First-principles data

HSE06 run on AlGaGe4Sb2 [I-4] finished: atomic volume = 26.3 Å³/atom
r2SCAN run on Hf₂Ti₄BiSb [P1̄, No. 2] finished: atomic volume = 19.9 Å³/atom
HSE06 run on SrCd₂ [Imma, No. 74] finished: atomic volume = 29.9 Å³/atom; vs experiment: volume = 28.46 Å³/atom (diffraction)
MACE-MPA-0 (machine-learned potential) run on Sc₄SiGeO₁₀ [I4̄m2, No. 119] finished: atomic volume = 13.1 Å³/atom